DFT results

At the r2SCAN level, rhombohedral Na$_3$YO$_2$(OH)$_2$ (space group R-3m) shows a total magnetic moment per atom of 0.00 μB/atom.
According to our DFT code (r2SCAN), 900 °C-grown Ge with 10^18.5/cm³ Al doping has a log10 p (cm^-3) of 18.56, an acceptor level above the valence band maximum of 0.00709 eV and a log₁₀ solid solubility (cm⁻³) of 20.84.
According to r2SCAN+rVV10, orthorhombic CsRu$_2$P$_2$ (space group Amm2) has a volumetric mass density of 5.51 g/cc, an E$_{compound}$ − E$_{competing}$ phases of 66 meV per atom, an E$_{coh}$ of 4.91 eV per atom and a density of states at the Fermi energy of 0.41 per eV per atom.
At the VASP (PBEsol with hybrid band edges) level, Si, doped with 10^19.45 cm⁻³ Ga, grown at 1200 °C shows a log10 p (cm^-3) of 19.45, an acceptor level above the valence band maximum of 0.0431 eV and a dopant chemical potential relative to saturation of -0.309 eV.
At the HSE06+D3 level, tetragonal AgPbOBr (space group P4/nmm) shows a calculated energy band gap of 1.26 eV.
At the r2SCAN+rVV10 level, Li3TcO5 (space group P-1) shows a total magnetic moment per atom of 0.00 μB/atom.
At the r2SCAN+rVV10 level, orthorhombic CuZn$_2$AlS$_4$ (space group Pnma) shows a mean atomic volume of 19.1 Å³/atom.
According to r2SCAN, Ba3V2O8 (space group R-3m) has a calculated energy band gap of 4.19 eV. In experiments on it, the optical gap is 4.0 eV (rhombohedral, fundamental absorption boundary, optical absorption).
At the r2SCAN level, famatinite Cu3SbS4 (space group I-42m) shows a mean atomic volume of 19.4 Å³/atom. In experiments on Cu3SbS4 (I-42m), the volume is 19.49 Å³/atom (diffraction).
At the PBE level, cubic Pa$_3$Sb (space group Pm-3m) shows a volumetric mass density of 13.85 g/cc, an E$_{coh}$ of 6.24 eV per atom and a density of states at the Fermi energy of 1.99 per eV per atom.
According to our DFT code (r2SCAN), Al-doped 4H-SiC (10^20 cm⁻³) grown at 2175 °C with an anion share of 0.7 has a log10 p (cm^-3) of 19.40, a log10 of the compensating charge concentration in cm⁻³ of 15.5 and a dopant chemical potential relative to saturation of -0.616 eV.
According to r2SCAN, Zr2Ga6H (space group I4/mmm) has a total magnetic moment per atom of 0.00 μB/atom.
At the r2SCAN+rVV10 level, tetragonal BaLa$_2$O$_2$F$_4$ (space group I4/mmm) shows a volumetric mass density of 5.69 g/cc, an E$_{compound}$ − E$_{competing}$ phases of 18 meV per atom and an E$_{coh}$ of 6.41 eV per atom.
According to r2SCAN, orthorhombic Nd$_2$Ni$_2$In (space group Cmmm) has a volumetric mass density of 7.85 g/cc, an E$_{compound}$ − E$_{competing}$ phases of -26 meV per atom and a density of states at the Fermi energy of 0.59 per eV per atom.
According to r2SCAN, the (211) surface of La4In3Te (space group Pm-3m) (remark: perhaps lowered by a distortion) has a surface energy per unit area of 0.73 J/m^2.
According to r2SCAN, tetragonal Pd$_6$As$_2$P (space group I4/mmm) has an E$_f$ of -0.35 eV per atom.
According to r2SCAN+rVV10, orthorhombic Ag$_3$PS$_4$ (space group Pmn2$_1$) has a total magnetic moment per atom of 0.00 μB/atom.
According to the study of a defect (r2SCAN, against HSE06's band edges), B on Si's site in PbSiO3 (space group Pnma) has a mid-gap defect formation energy in the most favourable chemical-potential limit of 0.64 eV.
According to the Bethe-Salpeter equation (on r2SCAN's bands), tetragonal Cs$_2$PdF$_4$ (space group I4/mmm) (gap: HSE06) has a Bethe-Salpeter binding energy E$_b$ of the first singlet exciton of 4.774 eV and an energy of the lowest singlet exciton relative to the lowest triplet of 574.8 meV.
According to r2SCAN, hexagonal NbMoSi$_4$ (space group P6$_4$22) has an E$_f$ of -0.47 eV per atom.
At the VASP (r2SCAN) level, GaP:Mg (N_Mg = 1.2×10¹⁵ cm⁻³, ε = +0.43%) (remark: the next with an even envelope) shows a splitting ΔE to the next level of 24.8 meV.
At the DD-r2SCANH with spin-orbit coupling level, double perovskite Ca$_2$AlNbO$_6$ shows a calculated energy band gap of 6.05 eV.
According to HSE06, rhombohedral ordered NaTa$_{0.5}$Nb$_{0.5}$O$_3$ (space group R3) has a calculated smallest valence-to-conduction band separation at the same k-point of 4.25 eV.
According to PBE, the HO-Si-CH$_2$-Si(O)(O)-NH$_2$ dimer structure at ε = −1% has a destabilisation due to strain and steric congestion of 0.75 eV per dimer.
According to the study of a defect (r2SCAN, against HSE06's band edges), interstitial H in Cu3TaTe4 (space group P-43m) has a mid-gap defect formation energy in the most favourable chemical-potential limit of 1.83 eV.
According to r2SCAN, the (0001) surface of trigonal NiSi$_3$As (space group P-3m1) (without spin polarization) has a work function of 5.22 eV.
According to PBEsol, monoclinic Na$_2$MoO$_4$ (space group C2/m) has a volumetric mass density of 3.39 g/cc. When Na2MoO4 (cubic, H1_1 type, Fd-3m) is measured, the density is 3.6 g/cm³.
At the r2SCAN+rVV10 level, the (001) surface of CaLa4N4H (space group I4/m) shows a work function of 2.42 eV.
At the PBEsol against the same mixture level, hexagonal TaWSi$_4$ (space group P6$_2$22) (compare: mixture) shows an E(compound) − E(competing-phase mixture) in PBEsol of 34 meV per atom.
According to r2SCAN, tetragonal LaNi$_2$Sb$_2$ (space group P4/nmm) has a mean atomic volume of 20.3 Å³/atom.
At the VASP (PBEsol) level, Nb Σ5(310) GB + 2B shows a grain boundary formation energy of -1.08 J/m^2, a GB segregation energy of -2.54 eV per solute and a grain boundary embrittling potency of -1.73 eV per solute.
At the DFT code (PBE) level, the Ag Σ5(310) GB with Zr shows an interfacial work of separation of 1.54 J/m^2, a segregation energy E$_{seg}$ of the most weakly bound solute atom of -0.448 eV and an excess volume per GB area ΔV/A of 1.06 Å.